rev-vdW-DF2 run on Ge2S3Se (P3m1) finished: ΔHf = -0.27 eV per atom
PBE run on LiAuO (Fddd), pressure: 5 GPa finished: distance from gold to the furthest atom in its first coordination sphere = 2.088 Å, volumetric strain = -6.172 %
LDA run on VPtTe4 (P2/m) finished: net magnetization = 0.26 μB per atom
PBEsol run on Ga3AlO6 (R3) finished: electron band mass = 0.27 m0
PET-OMat-S (machine-learned potential) run on LaYO3 (P-3m1), -1.5% biaxial strain in the (0001) plane finished: average volume per atom = 15.0 Å^3/atom
optB88-vdW run on alpha-tin (Fd-3m), pressure: 1.5 GPa finished: near-Fermi-level density of states (DOS, window half-width ≈ 0.2 eV) = 0.071 states/eV per atom
SevenNet-0 (machine-learned potential) run on BiAl3O6 (R3) finished: elastic stiffness c44 = 70.85 GPa, Hill-averaged Poisson ratio = 0.276, polycrystalline longitudinal elastic wave velocity vl = 6.561 km s⁻¹, polycrystalline transverse sound velocity = 3.650 km s⁻¹, θD from the mean sound velocity = 558.5 K
HSE06 run on anatase (titania) finished: calculated smallest direct gap = 3.990 eV; vs observed: smallest direct gap 3.5 eV (anatase)
PW91 run on rock-salt tin(II) telluride (Fm-3m), pressure: 3 GPa finished: average volume per atom = 31.4 Å^3/atom; vs observed: SnTe (Fm-3m) at ambient pressure: volume 31.45 Å³/atom (diffraction)
r2SCAN run on Ba2TiPbO6 (Amm2), under biaxial strain of +1.5% in the (001) plane finished: energy difference ΔE with respect to the unstrained lattice = 4.896 meV/atom, ⟨σ∥⟩ (tension positive) = 3.773 GPa
SCAN run on SrAu2As2 (P4/nmm) finished: near-Fermi-level density of states (DOS, window half-width ≈ 0.2 eV) = 0.348 states/eV per atom
r2SCAN run on PdAu4Cu3Sn4 (C2/m) finished: shortest center-to-vertex distance in the Au coordination polyhedron = 2.653 Å, distance from gold to the furthest atom in its first coordination sphere = 2.963 Å
r2SCAN run on TaGeSi (Cm), lattice parameters set to WGeSi values finished: near-Fermi-level density of states (DOS, window half-width ≈ 0.2 eV) = 0.225 states/eV per atom
PBE+rVV10L run on PbSi5N8 (F-43m) finished: electron band mass = 0.21 m0
PET-OMAD-S (machine-learned potential) run on RuPt (P4/mmm), +1.6% biaxial strain in the (001) plane, other dimensions held (remark: without LO-TO splitting) finished: highest phonon wavenumber at q = 0 (without LO–TO splitting) = 188 1/cm
LDA run on TiSnS4 (P-3m1) finished: calculated smallest direct gap = 0.481 eV
r2SCAN run on Ti2NbVO8 (Cmm2), pressure: 6 GPa finished: net magnetization = 0.17 μB per atom
r2SCAN run on MoReC2Se2 (P2/m) (remark: doubtful: it includes the strain energy of another functional's geometry) finished: ΔHf = 0.64 eV per atom
PET-OMat-S (machine-learned potential) run on TaNb2P3 (Cm), Cm-ordered, unlike-pair fraction 50% finished: ΔHf = -0.96 eV per atom
LDA run on TiNbSi2 (Pmmm), ε_[010] = -1.5%, uniaxial finished: average volume per atom = 14.5 Å^3/atom
PET-OMat-S (machine-learned potential) run on HfNbC2 (C2/c) finished: ΔHf = -0.79 eV per atom
MACE-MPA-0 (machine-learned potential) run on zirconium orthosilicate (ZrSiO4) (Cmmm) finished: ΔHf = -2.97 eV per atom; vs observed: ZrSiO4 (zircon, I41/amd): formation enthalpy -2033.4 kJ/mol
PBE run on Hf3Ni2Si3 (Cmcm) finished: ΔHf = -0.88 eV per atom
PET-OMat-S (machine-learned potential) run on R-phase BFO (remark: not the ground state) finished: average volume per atom = 12.9 Å^3/atom; vs observed: volume 12.36 Å³/atom (296 K, diffraction)
MACE-MPA-0 (machine-learned potential) run on Pb4Zn2Se4TeS (Amm2) finished: average volume per atom = 29.2 Å^3/atom
r2SCAN run on SnTi3S8 (P-4) finished: electron band mass = 1.54 m0
Stillinger-Weber (force field) run on Cd3ZnSe4 (Pmc21) finished: average volume per atom = 26.4 Å^3/atom
PBE run on As4SSe5, sheet finished: electron band mass = 0.11 m0
LDA run on Mo2SSeTe2 (P3m1) finished: average volume per atom = 20.7 Å^3/atom
PBEsol run on rock-salt barium sulphide (Fm-3m) finished: average volume per atom = 31.7 Å^3/atom; vs observed: volume 32.58 Å³/atom (diffraction)
r2SCAN run on ZnHgSSe (Pmm2), +3% biaxial strain parallel to (001), zero out-of-plane strain finished: calculated smallest direct gap = 0.395 eV
PBE+D3(BJ) run on zinc-blende gallium(III) arsenide (F-43m) finished: calculated E_gap = 0.31 eV; vs observed: band gap 1.5 eV (zincblende)